{"compound": "Sn3In3Au2Ni2", "space_group": "P3m1", "system": "-0.8% isotropic strain within the (10-10) plane", "method": "DFT-PBEsol", "lattice parameter c [Å]": 12.90, "ρ [g/cm^3]": 9.889, "mean NN distance [Å]": 2.618, "minimum first-shell coordination distance d_min of Au [Å]": 2.584, "longest Au bond length in the first coordination shell [Å]": 3.000, "out-of-plane strain normal to (10-10) [%]": 0.913}
{"compound": "AlScN2", "space_group": "C2/m", "method": "PET-OMAD-S (machine-learned potential)", "V/N [A^3/atom]": 11.4}
{"compound": "CdMg4S4Te", "space_group": "R3m", "method": "PBEsol+D3(BJ)", "frequency of the lowest Γ-point optical mode (negative values denote imaginary frequencies) [cm⁻¹]": 15.06}
{"compound": "GaAlNP", "space_group": "Pc", "method": "PET-MAD-S 1.6 (machine-learned potential)", "V/N [A^3/atom]": 15.2}
{"compound": "MnHfCaSrO6", "space_group": "Pmmm", "method": "DFT-PBEsol", "enthalpy of formation [eV/atom]": -2.88}
{"compound": "WMoS2Se2", "space_group": "P3m1", "system": "+2% uniaxial strain along [11-20], other dimensions held", "method": "HSE06@PBE", "computed minimum vertical band gap [eV]": 1.995, "measured": "WMoS2Se2 (alloy, P63/mmc): optical gap 1.74 eV (nanostructure, UV-Vis absorbance)"}
{"compound": "SnSi6Ge7", "space_group": "R3", "method": "PBE0@PBE", "computed energy gap [eV]": 1.73}
{"compound": "TaHfN2", "space_group": "Amm2", "system": "uniaxial strain ε = +2% along [001]", "method": "DFT-PBEsol", "lattice parameter a [Å]": 5.455, "cell length b [Å]": 9.042, "lattice parameter c [Å]": 5.352, "ρ [g/cm^3]": 14.62, "mean NN distance [Å]": 2.204, "minimum first-shell coordination distance d_min of Hf [Å]": 2.217}
{"compound": "NiCo4Fe5", "space_group": "P4/mmm", "method": "DFT-PBEsol", "maximum local spin moment [μ_B]": 2.715}
{"compound": "Mg4PdZn", "space_group": "C2/m", "system": "-0.5% uniaxial strain along [010]", "method": "SevenNet-l3i5 (machine-learned potential)", "remark": "doubtful: it relaxed to a cell whose proportions differ from the given one's by over 8%", "strain-induced change in total energy [meV atom⁻¹]": 0.031, "axial stress under uniaxial loading (tensile positive) [GPa]": -0.109}
{"compound": "HfTiB2", "space_group": "Pmc21", "method": "rSCAN", "density of electronic states g(E) within roughly 0.2 eV on either side of the Fermi level [states/eV per atom]": 0.446}
{"compound": "CoMnF2Cl2", "space_group": "Cmmm", "method": "MACE-MPA-0 (machine-learned potential)", "B_0 [GPa]": 73}